Calculated properties

compound & symmetry & system & method & magnetization M [μB per atom] & experiment \\
\hline
Fe$_4$Ni$_2$C & Fd$\bar{3}$m, No. 227 & - & PBE & 1.5 & - \\
ordered MnS$_{0.5}$Te$_{0.5}$ & Pm, No. 6 & under uniaxial strain of +1.5% in the [100] direction, other dimensions fixed & PBE & 0.0 & - \\
Rb$_2$Mn$_3$SnO$_9$ & P6$_3$/m, No. 176 & - & r2SCAN & 0.6 & - \\
magnetite (triiron tetraoxide) & Fd$\bar{3}$m, No. 227 & under 6 GPa & PBEsol & 0.6 & Fe3O4 (inverse spinel, Fd-3m) at ambient pressure: saturation moment per atom = 0.586 μB (low temperature) \\
manganese disulphide & Fd$\bar{3}$m, No. 227 & - & r2SCAN & 1.0 & - \\
Cu$_2$Co$_3$Ni$_3$ & P4mm, No. 99 & - & PBE & 0.8 & - \\
ordered Fe$_2$As$_{0.5}$P$_{0.5}$ & P4mm, No. 99 & - & PBEsol & 0.0 & - \\
Fe$_7$Co$_6$Ni & P2/m, No. 10 & (001) biaxial strain, ε = -1% & r2SCAN & 2.3 & - \\
Co$_3$Zn$_2$O$_8$ & P6$_3$mc, No. 186 & (0001) biaxial strain, ε = +1% & vdW-DF-C09 & 0.2 & - \\
Fe2Co4InGe & R-3m & - & PBE & 1.4 & - \\
FeO & I-4m2 & at 1.5 GPa & revPBE & 0.0 & - \\
CrFe$_2$V$_2$Si$_3$ & Ibam, No. 72 & - & PBE & 0.5 & - \\
CuMnS$_2$ & R$\bar{3}$m, No. 166 & cell parameters taken from CuMnSe$_2$ & LDA & 1.0 & - \\
Ba$_2$RuNbO$_6$ & P4/mmm, No. 123 & under 1.5 GPa & revPBE & 0.0 & - \\
Cd$_2$Mn$_2$Ta$_2$O$_9$ & P$\bar{3}$c1, No. 165 & - & PBE+U & 0.0 & - \\
Ni3TeO6 & R3 & -2% biaxial strain in the (0001) plane & r2SCAN & 0.2 & - \\
CoO & I-4m2 & +1.2% shear strain between [110] and [001] & PBEsol+U & 0.0 & - \\
Ag$_4$VMn$_3$O$_8$ & P2/m, No. 10 & - & PBE+U & 0.9 & - \\
Rb2Cr2Al2O7 & P-3m1 & - & r2SCAN & 0.0 & - \\
Fe4Ni & Fmmm & -1% biaxial strain in the (001) plane & LDA & 2.0 & unstrained Fe0.8Ni0.2 (alloy): saturation moment per atom = 2.22 μB \\
FePtPdNi & R3m, No. 160 & - & LAK & 1.1 & - \\
Ba$_2$CoSe$_2$O$_6$Cl$_2$ & Pnnm, No. 58 & -1.5% [010] uniaxial strain & PBEsol & 0.2 & - \\
MnOsPtGa & R3m, No. 160 & +3% [0001] uniaxial strain & PBE & 0.0 & - \\
HfV$_3$O$_8$ & Pm, No. 6 & - & LAK & 0.2 & - \\
NiMn$_6$SnO$_{12}$ & Cm, No. 8 & - & PBE+U & 1.2 & - \\
Fe$_2$CoPt & P4mm, No. 99 & - & PBE & 1.9 & - \\
FeCo$_2$Si & Fm$\bar{3}$m, No. 225 & - & WC & 1.4 & saturation moment per atom = 1.5 μB (L2_1, 5 K, bulk, prepared at 1000 C) \\
Cr$_4$OSe$_3$Cl$_4$ & Pmm2, No. 25 & - & PBE & 1.0 & - \\
ScNiBi & F$\bar{4}$3m, No. 216 & cell parameters taken from ScNiSb & WC & 0.0 & - \\
SrRuO3 & I4/mcm & +2.4% uniaxial strain along [110] & vdW-DF-C09 & 0.1 & unstrained SrRuO3 (orthorhombic perovskite, Pnma): saturation moment per atom = 0.32 μB (single crystal, magnetization) \\
tetragonal rutile vanadium(IV) oxide & - & - & LDA & 0.0 & - \\
monoclinic MnSb$_2$S$_4$ & C2/m, No. 12 & (001) biaxial strain, ε = -0.75% & LDA & 0.7 & - \\